{"formula": "Rh3Be5", "sg": "I4/mmm, #139", "xc": "PBE", "magnetization M [μ_B/atom]": 0.00}
{"formula": "Lu4Y2O9", "sg": "C2/m, #12", "xc": "r2SCAN+rVV10", "enthalpy of formation [eV/atom]": -3.90}
{"formula": "Ba3Ir4Hg4", "sg": "I-43m, #217", "xc": "r2SCAN", "magnetization M [μ_B/atom]": 0.00}
{"formula": "double perovskite barium indium tantalate", "xc": "r2SCAN", "mean atomic volume [Å3/atom]": 14.3}
{"formula": "CuBe2AlSe4", "sg": "I-42m, #121", "xc": "r2SCAN", "crystal density [g/cm³]": 4.55, "decomposition energy ΔEd (compound minus competing phases) [meV per atom]": 25, "atomisation energy per atom [eV/atom]": 3.97}
{"formula": "FeSi-type cobalt monogermanide", "xc": "r2SCAN", "mean atomic volume [Å3/atom]": 12.0}
{"formula": "huntite-type yttrium gallium borate", "sg": "R32, #155", "xc": "r2SCAN", "enthalpy of formation [eV/atom]": -2.60}
{"formula": "Pb4SBr6", "sg": "Imm2", "xc": "r2SCAN+rVV10", "enthalpy of formation [eV/atom]": -0.96}
{"formula": "HfTaCo2", "sg": "Fm-3m, #225", "xc": "PBEsol", "remark": "metallic, and in good metals electrons carry most of the heat", "Debye-averaged speed of sound [km/s]": 2.25, "highest acoustic velocity v_max over all propagation directions [km/s]": 4.52, "minimum acoustic velocity v_min over all propagation directions [km/s]": 1.93, "acoustic impedance Z (polycrystal) [MRayl]": 60.9, "κ_min (Cahill, 300 K) [W/(m K)]": 0.73}
{"formula": "AgZn2InTe4", "sg": "I-42m", "xc": "r2SCAN+rVV10", "mean atomic volume [Å3/atom]": 30.7}
{"formula": "CsHP2O6", "sg": "P1", "xc": "r2SCAN", "enthalpy of formation [eV/atom]": -2.16}
{"formula": "Cs2S2", "sg": "Immm", "xc": "r2SCAN+rVV10", "crystal density [g/cm³]": 3.30, "decomposition energy ΔEd (compound minus competing phases) [meV per atom]": 12, "atomisation energy per atom [eV/atom]": 3.08, "measured": "density 3.83 g/cm³"}
{"formula": "Na2CdS2", "sg": "Pbcn, #60", "case": "metal: Na", "xc": "r2SCAN+rVV10", "lower limit of the electrochemical stability window vs. Na [V]": 1.04, "first-step Na uptake capacity [mAh/g]": 241, "oxidation potential vs. Na metal [V]": 1.79, "Na capacity of the first oxidation step [mAh/g]": 40}
{"formula": "RbSnBr3", "sg": "Pnma", "xc": "r2SCAN+rVV10", "remark": "the crystal is unstable", "energy required to release solid Br [eV per Br atom]": 1.13}
{"formula": "Lu2CdS4", "sg": "Fd-3m, #227", "xc": "r2SCAN", "mean atomic volume [Å3/atom]": 24.2, "measured": "volume 23.41 Å³/atom (diffraction)"}
{"formula": "AgCuF5", "sg": "P-1", "xc": "r2SCAN", "mean atomic volume [Å3/atom]": 13.2}
{"formula": "CrTaN2", "sg": "P63/mmc, #194", "xc": "r2SCAN", "enthalpy of formation [eV/atom]": -1.07}
{"formula": "Sc6Be3Si8", "sg": "P-62m", "xc": "r2SCAN", "crystal density [g/cm³]": 3.18, "decomposition energy ΔEd (compound minus competing phases) [meV per atom]": -16, "atomisation energy per atom [eV/atom]": 4.93, "total density of states (TDOS) at EF [per eV per atom]": 0.30}
{"formula": "ordered LiMg0.5Zn0.5As", "sg": "P-4m2, #115", "xc": "r2SCAN", "crystal density [g/cm³]": 3.82, "decomposition energy ΔEd (compound minus competing phases) [meV per atom]": 17, "atomisation energy per atom [eV/atom]": 2.76}
{"formula": "ε-bismuth oxide", "sg": "Pccn, #56", "xc": "r2SCAN", "mean atomic volume [Å3/atom]": 18.2, "measured": "volume 17.62 Å³/atom (293 K, diffraction)"}
{"formula": "CsCu3CdF12", "sg": "R-3m, #166", "case": "double counting: following, kelvin: 600", "xc": "PBEsol+DMFT at 600 K with no U on the anions, paramagnetic", "theoretical paramagnetic-phase band gap from dynamical mean-field theory [eV]": 0.0, "effective mass enhancement from dynamical mean-field theory": 1.6, "γ_DMFT per f.u. [mJ/(mol K²)]": 28.1, "largest long-lived local moment along one axis in paramagnetic DMFT [Bohr magnetons]": 0.4, "largest equal-time local moment ⟨m_z²⟩^(1/2) from dynamical mean-field theory (DMFT) [Bohr magnetons]": 1.02}
{"formula": "CaZrTeO6", "sg": "P312", "xc": "HSE06", "theoretical Eg (direct) [eV]": 4.75}
{"formula": "InAs", "sg": "R3m", "xc": "PBE", "enthalpy of formation [eV/atom]": -0.04, "measured": "InAs (ZnS type, F-43m): formation enthalpy -57.7 kJ/mol (298 K)"}
{"formula": "beta-magnesium chloride", "sg": "P-3m1, #164", "xc": "QSGW", "lowest direct quasiparticle bandgap at the QSGW level [eV]": 9.67, "measured": "MgCl2 (R-3m): band gap 9.2 eV"}